According to DFT-PBEsol, Ba3P2O2Se6 (space group P-3m1) (biaxially strained by +1.5% in the (0001) plane) has a computed smallest direct gap of 0.848 eV. At the DFT-r2SCAN level, tetragonal ZnP2 (biaxially strained by +1% in the (001) plane) shows a computed smallest direct gap of 1.648 eV. Experimentally, unstrained ZnP2 (P43212) has a smallest direct gap of 2.46 eV (at an unstated temperature). At the DD-RSH-CAM+SOC level, SrAu2SiSSe3 (space group P1) shows a computed smallest direct gap of 2.655 eV. At the DFT-HSE06 level, CdAlSbTe (space group R3m) (at the lattice parameters of CdAlBiTe) shows a computed smallest direct gap of 1.400 eV. At the DFT-HSE06 level, ordered Mg0.5Zn0.5O (space group C2/m) (-3% axial strain in the [010] direction) shows a computed smallest direct gap of 4.324 eV. In experiments on Mg0.5Zn0.5O (alloy, P63mc), the band gap is 4.5 eV (film). At the DFT-HSE06 level, Pb3SnS2Se2 (space group Cmmm) shows a computed smallest direct gap of 0.203 eV. According to DFT (LDA), RbNaMgO2 (space group C2/c) (P = 20 GPa) has a computed smallest direct gap of 3.838 eV. According to DFT-r2SCAN, CuTlGeS4 (space group I-4) has a computed smallest direct gap of 0.759 eV. At the r²SCAN+D3(BJ) level, CsCa4P2As (space group P4/mmm) shows a computed smallest direct gap of 1.106 eV. According to rev-vdW-DF2, Cd2HfSnO6 (space group R3) (-1.5% biaxial strain in the (0001) plane) has a computed smallest direct gap of 2.065 eV. At the DFT-HSE06 level, Ba4BiP3O10 (space group P1) shows a computed smallest direct gap of 3.555 eV. According to r²SCAN+D3(BJ)-ATM, PF3 (space group Ama2) has a computed smallest direct gap of 6.326 eV. According to HSE03, MgMoSe4 (space group C2/c) (biaxially strained by +1.5% in the (010) plane) has a computed smallest direct gap of 0.459 eV. At the HSEsol level, CaMg2Ga2N4 (space group Cm) (at the lattice parameters of CaMg2Al2N4) shows a computed smallest direct gap of 3.080 eV. According to r²SCAN+D3(BJ)-ATM, beta-ZnMoO4 has a computed smallest direct gap of 2.557 eV. Measurements on it find a band gap of 3.22 eV (wolframite). According to HISS, Cu3AsS4 (space group P-43m) (-1% axial strain in the [110] direction) (remark: doubtful) has a computed smallest direct gap of 1.452 eV. In the lab, unstrained Cu3AsS4 (Pmn21) shows a smallest direct gap of 1.44 eV (optical and photocurrent spectra).